Computed values

RbGaBr4 [Pnma] / DFT-HSE06 / theoretical electronic band gap: 4.66 eV
trigonal bismuth monotelluride [#164] / DFT-r2SCAN (remark: only rough, in a semimetal) / intermediate-to-maximum principal plasma frequency ratio: 1
layered perovskite La2Ag2Ti3O10 / DFT-r2SCAN / net magnetization: 0.00 μB per atom
LiPdH [P213] / DFT-r2SCAN / net magnetization: 0.00 μB per atom
monoclinic CaY2Ag2S5 [#8] / DFT-PBEsol / net magnetization: 0.00 μB per atom
orthorhombic Zr2ReTc3 [#63] / DFT-r2SCAN / heat of formation: -0.37 eV per atom
rhombohedral YAgO2 [#166] / r2SCAN, averaged at 300 K / avg. mh*: 1.59 m_e
Ti2COF [P3m1] / r2SCAN+rVV10 / total solar absorptance of a smooth, flat surface: 63 % / plasmonic FOM (−Re ε/Im ε) at 633 nm: 0.00 / R at 633 nm: 35 % / reflectance contrast between polarisations at 633 nm: 25 points
rhombohedral K4HgP2 [#166] / r2SCAN+rVV10 / atomic volume: 35.0 Å^3/atom [observed: volume = 35.78 Å³/atom (diffraction)]
ZrCoSn [P-62m] / r2SCAN+rVV10 / ρ_calc: 8.52 g/cm³ / E_hull (compound itself excluded from the hull): 21 meV atom⁻¹ / cohesive energy (E_coh): 5.29 eV per atom / D(EF): 0.22 per eV per atom
cubic ThPo [#221] / PBEsol with the coupling to phonons, with spin-orbit coupling / linear specific heat coefficient including spin-orbit effects: 2.46 mJ/(mol K²)
tetragonal Ta4NiB [#124] / DFT-r2SCAN / degree of current spin polarization (negative when minority-spin dominated): 0.0 % / minimum plasma frequency over all directions: 2.29 eV / highest Drude plasma frequency along any direction: 3.20 eV / ρλ product: 23.7 10⁻¹⁶ Ω m² / resistivity–mean free path product along the most favorable axis: 16.9 10⁻¹⁶ Ω m² / highest ρλ among the transport axes: 29.8 10⁻¹⁶ Ω m²
triclinic Na4WO5 [#2] / r2SCAN+U / theoretical electronic band gap: 4.05 eV
orthorhombic Zr3CTe [#63] / DFT-r2SCAN / total solar absorptance of a smooth, flat surface: 45 % / plasmonic FOM (−Re ε/Im ε) at 633 nm: 0.07 / R at 633 nm: 53 % / T_vis (10 nm film): 31 %
tetragonal silicon disulfide [#140] / r2SCAN+D3 / net magnetization: 0.00 μB per atom
tetragonal LiYO2 [#118] / DFT-r2SCAN / heat of formation: -3.08 eV per atom
triclinic ThTe2BrCl [#2] / r2SCAN+D4 with independent particles and HSE06's gap / spread of the absorption onset energy E_onset between polarisations: 0.99 eV
tetragonal CsScSn [#129] / DFT-r2SCAN / heat of formation: -0.47 eV per atom
TlBH4 [P4/nmm] / DFT-r2SCAN / theoretical electronic band gap: 3.68 eV
monoclinic bismuth sulfobromide [#12] / G0W0@r2SCAN (with r2SCAN's spin-orbit coupling added) / theoretical minimum direct band gap (G0W0+SOC): 2.33 eV / theoretical direct QP gap minus fundamental QP gap (G_0W_0, SOC included): 0.35 eV
tetragonal Zn4AsTe2Br [#82] / r2SCAN+rVV10 / atomic volume: 26.3 Å^3/atom
PbBrCl [P3m1] / the Bethe-Salpeter equation (on r2SCAN's bands) / S1 exciton binding energy (BSE): 0.324 eV / first bright exciton energy above S1: 0.000 meV / total oscillator strength f_tot of the first bright exciton: 0.20 per nm³ / singlet–triplet energy gap ΔEST: 206.2 meV
tetragonal SrCu2O2 [#141] / DFT-HSE06 / theoretical Eg^dir: 3.23 eV / ρ_calc: 5.54 g/cm³ / E_hull (compound itself excluded from the hull): -8 meV atom⁻¹ [observed: band gap = 3.3 eV, density = 5.54 g/cm³ (single crystal, X-ray density, X-ray diffraction)]
K2ZrH6 [P-62m] / r2SCAN+rVV10 / net magnetization: 0.00 μB per atom
Ca2P [R-3m] / r2SCAN+rVV10 / ρ_calc: 1.78 g/cm³ / E_hull (compound itself excluded from the hull): 136 meV atom⁻¹ / cohesive energy (E_coh): 3.66 eV per atom / D(EF): 0.50 per eV per atom
orthorhombic TlCuHfSe3 [#63] / DFT-r2SCAN (remark: without LO-TO splitting) / highest-frequency Γ mode without LO–TO splitting: 213 cm⁻¹
monoclinic RbNaTiO3 [#15] / DFT-HSE06 / theoretical electronic band gap: 5.32 eV
Ca2AlTaO6 [P21/c] / DD-r2SCANH with spin-orbit coupling / theoretical electronic band gap: 6.91 eV
TlOH [Cmc21] / HSE06+D3 / theoretical Eg^dir: 1.90 eV / ρ_calc: 7.24 g/cm³ / E_hull (compound itself excluded from the hull): 28 meV atom⁻¹ [observed: TlOH (phase not stated): density = 7.4 g/cm³]
rhombohedral CaZrN2 [#166] / DD-r2SCANH with spin-orbit coupling / smallest vertical gap relative to the band gap Eg, both from DD-r2SCANH: 0.69 eV
tetragonal Li4FeSb2 [#91] / DFT-r2SCAN / heat of formation: -0.50 eV per atom
orthorhombic CaSnSiS4 [#62] / r2SCAN+rVV10 / ρ_calc: 2.99 g/cm³ / cohesive energy (E_coh): 4.45 eV per atom